Simulation summary

According to r2SCAN, orthorhombic RhNi$_{3}$Ag$_{2}$ (Amm2) has a theoretical band gap of 0.0 eV. At the M06-HF level, tetragonal Pb$_{2}$Mg$_{2}$SSe$_{3}$ (P4mm) (at p = 3 GPa) shows a theoretical band gap of 5.9 eV. According to PBEsol, monoclinic NiNb$_{2}$Se$_{6}$ (C2/m) has a theoretical band gap of 0.0 eV. Experimentally, Se (hexagonal selenium, P3121) has a band gap of 1.8 eV (quoted experimental value). According to B3LYP, Se (Pnnm) has a theoretical band gap of 2.2 eV. At the HSEsol level, monoclinic C$_{2}$H$_{6}$Cl$_{2}$STe (P2$_{1}$) (using the C$_{2}$H$_{6}$Cl$_{2}$SSe cell parameters) shows a theoretical band gap of 3.3 eV. According to GFN1-xTB (tight binding), Ge3Si4C3 (Cm) (remark: doubtful: so small a gap may close between the k-points) has a theoretical band gap of 0.0 eV. At the HSE12s level, MgHg3Se4 (Pc) (+2% uniaxial strain along [001]) shows a theoretical band gap of 0.7 eV. According to r2SCAN+SOC, monoclinic Ba$_{2}$Zn$_{2}$In (C2/c) has a theoretical band gap of 0.0 eV.